First-principles data

## HfTi<sub>2</sub>GaB [No. 123]
GGA-PBEsol results
compression modulus: 137 GPa

## Y2O2Te [I4/mmm], +1.6% biaxial strain in the (110) plane, other dimensions held
HSE06 results
calculated smallest direct gap: 2.997 eV

## 2H-WS<sub>2</sub> [No. 194]
r2SCAN+D3(BJ) results
remark: without LO-TO splitting
maximum zone-center phonon frequency (no LO-TO splitting): 444 cm^-1
expt.: highest zone-centre phonon 438 cm⁻¹ (at 300 K, by infrared reflectance, on a pressed pellet)

## CsN<sub>2</sub> [No. 139]
r²SCAN results
mean atomic volume: 25.8 A^3/atom

## PNO [I212121]
v2-sregTM results
calculated smallest direct gap: 5.848 eV

## AsSeCl [No. 156], biaxially strained by +3% in the (0001) plane, cell otherwise fixed
r2SCAN+D3(BJ) results
frequency of the lowest Γ-point optical mode (negative values denote imaginary frequencies): 67.47 cm^-1

## PbGe<sub>4</sub>S<sub>2</sub>Se<sub>3</sub> [No. 160]
GGA-PBEsol results
calculated bandgap energy: 0.25 eV

## Sr2ZnO2Br2 [C2/m], -1% biaxial strain in the (100) plane
r2SCAN+D3(BJ)-ATM results
average ε<sub>∞</sub>: 3.525
polarization-averaged long-wavelength refractive index: 1.878

## HgCd<sub>4</sub>STe<sub>4</sub> [No. 160]
Stillinger-Weber (force field) results
mean atomic volume: 31.9 A^3/atom

## SrPtAs [P63/mmc]
GAM results
ΔE<sub>f</sub>: -0.69 eV/atom

## Ta<sub>2</sub>GaC [No. 160]
r²SCAN results
ΔE<sub>f</sub>: -0.60 eV/atom

## Ti<sub>3</sub>Te [No. 63]
MACE-MPA-0 (machine-learned potential) results
G<sub>Hill</sub>: 26.64 GPa
E<sub>Hill</sub>: 74.16 GPa
ν<sub>H</sub>: 0.392
longitudinal wave speed c<sub>L</sub> in a polycrystal: 4.928 km s⁻¹
transverse wave speed c<sub>T</sub> in a polycrystalline solid: 2.077 km s⁻¹
Debye temperature derived from elastic moduli: 265.7 K

## SrZnO<sub>2</sub> [No. 63]
r²SCAN results
ΔE<sub>f</sub>: -2.32 eV/atom

## Ba<sub>2</sub>ZnF<sub>6</sub> [No. 164]
r2SCAN+D3(BJ)-ATM results
remark: without LO-TO splitting
maximum zone-center phonon frequency (no LO-TO splitting): 457 cm^-1

## TiO2 [P21/c]
rigid-ion Morse (force field) results
remark: without LO-TO splitting
maximum zone-center phonon frequency (no LO-TO splitting): 984 cm^-1
expt.: TiO2 (rutile, P42/mnm): highest zone-centre phonon 826 cm⁻¹ (B2g, highest Raman-active mode)

## InAl<sub>3</sub>P<sub>4</sub> [No. 115], P = 1 GPa
GGA-PBEsol results
mean atomic volume: 21.3 A^3/atom